Simulation summary

With SCAN+rVV10, we obtain for Sr8SnPbO12 (R-3, rhombohedral) a calculated electronic band gap of 2.72 eV.

With DFT-HSE06, we obtain for Zn3P2O8 (P-1, triclinic) (-2.25% uniaxial strain along [010], other dimensions held) a nearest-neighbor distance averaged over all atoms of 1.630 Å, a shortest P nearest-neighbour distance of 1.519 Å and a largest P–ligand distance in the first coordination shell of 1.547 Å.

Calculations on RuAgCo (Pmm2) with LDA (VWN) yield a magnetization M of 0.60 Bohr magnetons per atom.

Calculations on ordered GaAs0.2Sb0.8 (I-4, tetragonal) (-0.75% biaxial strain in the (110) plane) with DFT-HSE06 yield a lattice constant c of 5.998 Å, a ρ of 5.542 g cm⁻³, a nearest-neighbor distance averaged over all atoms of 2.554 Å, a shortest Ga nearest-neighbour distance of 2.472 Å, a largest Ga–ligand distance in the first coordination shell of 2.653 Å and a (110) out-of-plane strain of 0.472 %.

Calculations on ordered CuInSeTe0.5S0.5 (P1, triclinic) with DFT-r2SCAN yield a volume of 25.0 Å3/atom.

With MACE-MPA-0 (machine-learned potential), we obtain for InCo2AsP (Fmm2, orthorhombic) (remark: doubtful: it relaxed to a cell whose proportions differ from the given one's by over 8%) a volume of 15.4 Å3/atom.

With DFT-PBEsol, we obtain for V2SiAs2S2 (P-6m2) a formation energy of -0.13 eV per atom.

With DFT (LDA), we obtain for TiCrIr6 (P4/mmm, tetragonal) (remark: without LO-TO splitting) a highest phonon wavenumber at q = 0 (without LO–TO splitting) of 258 cm⁻¹.

Calculations on ordered Cd0.4Hg0.4Zn0.2Se (I-4m2, tetragonal) with DFT-PBEsol yield a lowest optical phonon frequency at Γ (imaginary shown as negative) of 17.38 cm⁻¹.

With r2SCAN+SOC, we obtain for Mg4HfAg5 (P4/mmm, tetragonal) a calculated electronic band gap of 0.00 eV.

Calculations on C2H10N2O5 (P21212) (at 8 GPa) with DFT (LDA) (remark: doubtful) yield a hole eff. mass (directional harmonic avg.) of 2.403 m_0.

With DFT (LDA), we obtain for CdClI (P21/m, monoclinic) (+3.6% uniaxial strain along [001]) (remark: doubtful: it relaxed to a cell whose proportions differ from the given one's by over 8%) a strain energy E_s of 4.870 meV atom⁻¹ and a uniaxial stress (+ tensile, − compressive) of 1.613 GPa.

Calculations on face-centered cubic Rh with SevenNet-0 (machine-learned potential) yield a volume of 14.3 Å3/atom. Measurements on it find a volume of 13.75 Å³/atom (diffraction).

With DFT-r2SCAN, we obtain for Sc3Pt2Ga (Immm, orthorhombic) a largest Ga–ligand distance in the first coordination shell of 3.554 Å.

With DFT (LDA), we obtain for Ca2MgAg4Ga3 (P-4m2, tetragonal) (remark: doubtful: it includes the strain energy of another functional's geometry) a formation energy of -0.31 eV per atom.

With r2SCAN+SOC, we obtain for KPrS2 (R-3m, rhombohedral) (+0.8% biaxial strain in the (0001) plane) a magnetization M of 0.50 Bohr magnetons per atom.